Computed values

Within r²SCAN, BaLaF₅ (space group R-3m) is found to have a theoretical bandgap of 6.8 eV. KAs₄O₆I (space group P6/mmm) was studied in r2SCAN+rVV10, where its average volume per atom equals 18 Å³ per atom. Experimentally, KAs4O6I (P6/mmm) has a volume of 18.35 Å³/atom (diffraction). Li2MoN2 (space group P63/mmc) was studied in r²SCAN, where its total magnetic moment per atom equals 0.0 μ_B/atom. SnGeO₃ (space group R-3) was studied in HSE, where its theoretical bandgap equals 3.0 eV.